DFT results

- half-Heusler ZrPdGe in F$\bar{4}$3m, (110) facet, 4.3-Å-thick slab: mTASK CBM depth below vacuum 2.82 eV
- Pb$_{3}$Sn$_{2}$Se$_{2}$Te$_{3}$ in R3m, (11$\bar{2}$0) facet, 4.4-Å-thick slab: HSE06 hybrid DFT calculated minimum direct band gap 1.734 eV
- FeRu3Ga2 in Amm2: PBEsol+DMFT max. long-lived d moment (PM state) 2.329 μB, largest instantaneous d-electron local moment 2.645 μB
- PtSeTe in P-3m1, neutral Se-on-Pt antisite (next to 3 Se and 3 Te), 36-atom cell: r²SCAN+D3(BJ) mean density of states in a window of roughly ±0.4 eV centred on E$_{F}$ 0.324 states/eV per atom
- La$_{5}$P$_{4}$S in C2/m, boron dopant on a phosphorus site (B$_{\mathrm{P}}$) (site 1 of 2), 1/12 substitution: PET-OMat-S (machine-learned potential) substitution energy 4.30 eV
- Ti$_{6}$C$_{3}$O$_{2}$ in C2/m: optB86b-vdW+U mean density of states in a window of roughly ±0.4 eV centred on E$_{F}$ 0.378 states/eV per atom
- LiC2HO2 in P-1, N substituting for C (next to 1 H), 1 in 12: PET-OMat-S (machine-learned potential) substitution energy -0.58 eV
- ordered KTa$_{0.75}$Nb$_{0.25}$O$_{3}$ in R$\bar{3}$m, calcium dopant on a potassium site (Ca$_{\mathrm{K}}$) (site 1 of 2), 1/8 substitution: r2SCAN meta-GGA substitution energy -1.66 eV
- La$_{7}$RuPt$_{4}$ in Cm, gold dopant on a platinum site (Au$_{\mathrm{Pt}}$) (site 4 of 4), 1/12 substitution: DFT (PBEsol) mean density of states in a window of roughly ±0.4 eV centred on E$_{F}$ 0.763 states/eV per atom
- TaFeCo$_{4}$ in F$\bar{4}$3m, neutral iron on the cobalt site (Fe$_{\mathrm{Co}}$), 24-atom supercell: DFT (PBEsol) mean density of states in a window of roughly ±0.4 eV centred on E$_{F}$ 1.240 states/eV per atom, electron spin polarization in an energy window around E$_{F}$ -51.47 %, total spin magnetic moment of the cell 25.6 μB, maximum site-projected spin moment 2.595 μB
- Sc$_{3}$SeS$_{2}$ in Immm, (001) facet, 11.1-Å-thick slab: MS-B86bl (remark: doubtful: it includes the strain energy of another functional's geometry) surface energy 1.04 J/m²
- silver sulphite in P2$_{1}$/c, gallium dopant on a sulfur site (Ga$_{\mathrm{S}}$), 1/8 substitution: r²SCAN+rVV10 total spin magnetic moment of the cell 0.992 μB, maximum site-projected spin moment 0.244 μB
- ordered Ba$_{0.5}$Sr$_{0.5}$BF$_{5}$ in Imm2: PET-MAD-S 1.6 (machine-learned potential) volume 13.0 Å³/atom
- SrNi$_{10}$Au$_{2}$B$_{6}$ in P1, close dopant pair: r2SCAN meta-GGA minimum Au–Au separation 2.696 Å
- Pt3NiO8, neutral O vacancy (next to 1 Ni and 2 Pt) in a sheet, 36-atom cell: HISS CBM depth below vacuum 7.16 eV
- La$_{6}$NiSn$_{2}$ in Fm$\bar{3}$m: HSE06 hybrid DFT calculated band-gap energy 0.00 eV
- ScHfPt4Si2 in Amm2, neutral Si-on-Pt antisite (site 1 of 2), 32-atom cell: r²SCAN+SOC mean density of states in a window of roughly ±0.4 eV centred on E$_{F}$ 0.334 states/eV per atom
- InGaAlSb$_{3}$ in Amm2: DFT (PBEsol) volume 24.2 Å³/atom
- BaSrSbI in R3m, (11$\bar{2}$0) facet, 7.3-Å-thick slab: DFT-LDA calculated minimum direct band gap 0.689 eV
- germanium carbide in P6$_{3}$/mmc: TASK calculated largest spacing between adjacent energy levels near the Fermi level 0.978 eV, calculated energy separation between the highest filled and lowest empty states 0.978 eV
- RhPd$_{5}$Au$_{3}$ in Imm2: DFT (PBEsol) mean density of states in a window of roughly ±0.4 eV centred on E$_{F}$ 1.438 states/eV per atom, electron spin polarization in an energy window around E$_{F}$ -8.41 %, maximum site-projected spin moment 0.452 μB, mixing enthalpy with respect to I4/mmm RhPd$_{8}$ and I4/mmm RhAu$_{8}$ -29.64 meV/atom
- BePbZn$_{6}$S$_{8}$ in Cm, neutral beryllium on the zinc site (Be$_{\mathrm{Zn}}$) (site 3 of 6), 32-atom supercell: HSE06 hybrid DFT average outward displacement of the defect's nearest neighbors -0.177 Å, largest displacement magnitude among host-lattice atoms 0.390 Å
- Ti2CoNi2Si10 in R-3m, neutral Si vacancy (next to 3 Ni, 6 Si and 1 Ti), 45-atom cell: HSE06 hybrid DFT mean density of states in a window of roughly ±0.4 eV centred on E$_{F}$ 0.258 states/eV per atom
- ordered Mg$_{0.5}$Cd$_{0.25}$Zn$_{0.25}$O in P4/mmm, neutral vacant magnesium site (Va$_{\mathrm{Mg}}$) (site 2 of 2), 32-atom supercell: r2SCAN meta-GGA (remark: doubtful: the moment doesn't fit the electron count, so bands are partly filled on this k-mesh) calculated largest spacing between adjacent energy levels near the Fermi level 1.842 eV, calculated energy separation between the highest filled and lowest empty states 0.000 eV
- Sc$_{6}$Ru$_{5}$Sn in C2/m, tungsten dopant on a scandium site (W$_{\mathrm{Sc}}$) (9-fold site), 1/12 substitution: r²SCAN+SOC mean density of states in a window of roughly ±0.4 eV centred on E$_{F}$ 0.395 states/eV per atom
- Hf$_{4}$CuZn in P4/mcc, neutral hafnium on the copper site (Hf$_{\mathrm{Cu}}$), 24 atoms per supercell, pure elements as reference: r²SCAN+D3(BJ) formation energy 1.16 eV
- Hf$_{2}$Zr$_{4}$S$_{3}$ in P$\bar{1}$: AM05 (remark: doubtful: it includes the strain energy of another functional's geometry) formation energy per atom -1.08 eV atom⁻¹
- PdAuSb$_{2}$ in P$\bar{3}$m1: MACE-MPA-0 (machine-learned potential) bulk elastic modulus 85 GPa
- SrGaSi in I4$_{1}$md: HSE06 hybrid DFT mean density of states in a window of roughly ±0.4 eV centred on E$_{F}$ 0.344 states/eV per atom
- potassium hexabromotellurate in P2$_{1}$/c, iodine dopant on a bromine site (I$_{\mathrm{Br}}$) (site 2 of 3), 1/24 substitution: r²SCAN+D4 calculated largest spacing between adjacent energy levels near the Fermi level 2.581 eV, calculated energy separation between the highest filled and lowest empty states 2.581 eV [measured: undoped K2TeBr6 (P21/c): optical gap = 2.17 eV (optical)]
- Ti$_{4}$MoIr$_{3}$ in I4/mmm: DFT (PBEsol) (remark: without LO-TO splitting) highest Γ-point phonon frequency 346 cm-1
- HfPdAgAl in F-43m, (110) surface, 11.4 Å film: MS-PBEl mean density of states in a window of roughly ±0.2 eV centred on E$_{F}$ 0.545 states/eV per atom